Simulation summary

## ZrTi2Cr2N5 [R3m]
PET-OMat-S (machine-learned potential) results
elastic constant C44: 159.4 GPa

## orthorhombic GeSe
rev-vdW-DF2 results
bulk elastic modulus: 29 GPa
lab value: bulk modulus = 37.9 GPa

## Co6NbW [P4/mmm, tetragonal], +1.2% biaxial strain parallel to (001)
r²SCAN results
mean atomic volume: 11.6 Å³/atom

## Ni5Co6Fe [P3m1, trigonal]
GGA-PBE results
formation enthalpy: -0.01 eV per atom

## Mo2N [R-3m, rhombohedral], [0001] axis strained uniaxially by +1.5%
LDA results
N(E) within ~0.2 eV of EF: 0.561 states/eV per atom
average vF: 4.101 10⁵ m/s

## ordered Hf0.5Zr0.5Cl4 [P2, monoclinic], -1.5% biaxial strain parallel to (001)
PBE+D3(BJ) results
strain energy: 1.849 meV per atom
mean biaxial stress (tension positive): -0.584 GPa

## NbZrO4 [P-4m2, tetragonal]
LAK results
computed VBM–CBM gap: 0.00 eV

## HfSnSiO6 [P2, monoclinic]
GGA-PBEsol results
shortest bond length from Si to its first coordination sphere: 1.626 angstrom
longest Si bond length in the first coordination shell: 1.626 angstrom

## L10 PdPt
GGA-PBE results
softest optical mode frequency at q = 0 (negative if unstable): 140.1 cm⁻¹

## MoHfS4 [P-6m2, hexagonal]
optB88-vdW results
remark: doubtful
N(E) within ~0.2 eV of EF: 0.126 states/eV per atom

## NbTaHf6C8 [C2/m, monoclinic]
LAK results
remark: doubtful: it includes the strain energy of another functional's geometry
formation enthalpy: -1.00 eV per atom

## Sn3AlV12 [Pmmm, orthorhombic], at 20 GPa
PET-OMat-S (machine-learned potential) results
mean atomic volume: 13.4 Å³/atom

## TiZrBa2O6 [P4/mmm, tetragonal], at 2.5 GPa
rigid-ion Morse (force field) results
mean atomic volume: 13.7 Å³/atom

## SnPbAsF [Amm2, orthorhombic]
LDA results
N(E) within ~0.2 eV of EF: 0.346 states/eV per atom
average vF: 6.218 10⁵ m/s

## ordered ZnS0.5Se0.5 [P3m1, trigonal], -0.8% biaxial strain parallel to (0001)
GGA-PBEsol results
directionally averaged hole effective mass (harmonic mean): 0.333 m_0
strain energy: 1.353 meV per atom
mean biaxial stress (tension positive): -1.160 GPa

## Ba2SiVS6 [P-3m1, trigonal]
AM05 results
total magnetic moment per atom: 0.10 μB per atom

## HfZrTiN3 [Imm2]
GGA-PBEsol results
N(E) within ~0.2 eV of EF: 0.373 states/eV per atom

## NbSbI [R3m, rhombohedral]
PBE+D3(BJ) results
N(E) within ~0.2 eV of EF: 0.998 states/eV per atom
average vF: 2.623 10⁵ m/s

## TiSi2 [Fm-3m, cubic]
r²SCAN results
remark: doubtful
maximum local spin moment: 0.592 μ_B

## Al2In [P-3m1, trigonal]
GGA-PBE results
bulk elastic modulus: 52 GPa

## HfZr3O8 [Amm2], +5.4% shear strain between [001] and [010]
GGA-PBEsol results
average nearest-neighbor distance: 2.066 angstrom
shortest bond length from O to its first coordination sphere: 2.052 angstrom
longest O bond length in the first coordination shell: 2.609 angstrom

## ZnCuLi6 [P-6m2, hexagonal]
r²SCAN+D3(BJ) results
N(E) within ~0.2 eV of EF: 0.373 states/eV per atom

## Bi2Sb2S3Se3 [R3m], +1% uniaxial strain along [1-100]
revPBE+D3 results
remark: doubtful: the gap is so narrow that the bands may be inverted
electron effective mass: 0.20 m_0

## Mo4S5Se3 [P3m1], +2% biaxial strain in the (0001) plane
PET-MAD-S 1.6+D3(BJ) (machine-learned potential) results
mean atomic volume: 19.4 Å³/atom